First-principles data

r²SCAN gives Ga$_{14}$Al$_{2}$SiAs$_{15}$ (#5) a cell parameter a of 15.96 Å, a b-axis length of 11.35 Å and a unit-cell edge length c of 8.966 Å.
r²SCAN predicts that a bismuth dopant on a tellurium site (site 6 of 6) in Cd$_{5}$Zn$_{2}$STe$_{6}$ (#1) (1 of 12 replaced) has a cell parameter a of 4.432 Å, a b-axis length of 7.737 Å, a unit-cell edge length c of 13.63 Å, a mean dopant-site bond length (CN = 4) of 2.779 Å and a relative change in volume per atom of 0.476 %.
r²SCAN gives NaO$_{3}$ (sodium ozonide) (#44) a cell parameter a of 3.067 Å, a b-axis length of 5.430 Å, a unit-cell edge length c of 5.917 Å, a crystal density of 2.392 g cm⁻³, a mean distance to the closest neighbouring atom of 1.599 Å and a shortest interatomic distance of 1.342 Å. Experiment gives it a = 3.507, b = 5.27, c = 5.77 Å (diffraction, on the paper's own axes).
PBEsol predicts that filled skutterudite ThFe$_{4}$P$_{12}$ has a cell parameter a of 7.723 Å. Experimentally, it has a = 7.8 Å (diffraction).
r²SCAN predicts that a phosphorus dopant on a germanium site in ZrNiGe half-Heusler (1 of 8 replaced) has a cell parameter a of 5.839 Å, a mean dopant-site bond length (CN = 4) of 2.487 Å and a relative change in volume per atom of -0.907 %.
r²SCAN predicts that Hf substituting for W (site 2 of 3) in TiW7 (P-4m2) (1 in 28) has a cell parameter a of 5.078 Å, a unit-cell edge length c of 5.036 Å, a mean dopant-site bond length (CN = 14) of 2.970 Å and a relative change in volume per atom of 0.849 %.
r²SCAN gives an iridium dopant on a tin site in MnSn$_{2}$ (manganese distannide) (#140) (1 of 16 replaced) a cell parameter a of 6.685 Å, a unit-cell edge length c of 5.606 Å, a mean dopant-site bond length (CN = 15) of 3.200 Å and a relative change in volume per atom of -2.571 %.
r²SCAN gives ScNi$_{2}$Al$_{2}$ (#129) a cell parameter a of 3.809 Å, a unit-cell edge length c of 10.33 Å, a crystal density of 4.792 g cm⁻³, a mean distance to the closest neighbouring atom of 2.454 Å and a shortest interatomic distance of 2.318 Å.